DFT results

Formula & Symmetry & Case & Functional & Remark & Result & measured \\
\hline
scheelite-type silver perrhenate & - & - & DFT (r2SCAN) & - & E_form -1.41 eV per atom & formation enthalpy -736.4 kJ/mol \\
MgAu₄Sn & F-43m, No. 216 & at the lattice parameters of MgCu₄Sn & optB88-vdW & - & DOS near E_F (about ±0.2 eV) 0.246 states/eV per atom & - \\
alpha-magnesium hydride & P4₂/mnm, No. 136 & - & PET-MAD-S 1.6+D3(BJ) (machine-learned potential) & - & mean atomic volume 9.8 Å^3/atom & volume 10.27 Å³/atom (diffraction) \\
zinc-blende SiGe & F-43m, No. 216 & - & DFT (r2SCAN) & doubtful: it includes the strain energy of another functional's geometry & E_form 0.02 eV per atom & - \\
TaMo₃S₈ & Imm2, No. 44 & under biaxial strain of -1.5% in the (010) plane & r2SCAN+D3(BJ) & - & longest Ta–X distance (X = first-shell neighbor) 2.432 Å; strain along the (010) plane normal 0.497 % & - \\
La₂BiSb₃ & Aem2, No. 39 & under biaxial strain of -1% in the (001) plane & DFT (LDA) & doubtful & DOS near E_F (about ±0.4 eV) 0.412 states/eV per atom & - \\
ruthenium monosilicide (RuSi) & P6₃/mmc, No. 194 & under an applied pressure of 4.5 GPa & DFT (r2SCAN) & - & mean atomic volume 13.9 Å^3/atom & - \\
CdZnS₂ & R3m, No. 160 & under biaxial strain of -3% in the (0001) plane & Stillinger-Weber (force field) & - & total energy per atom referenced to zero strain 18.69 meV per atom; half-trace of the in-plane stress tensor (compression negative) -4.339 GPa & - \\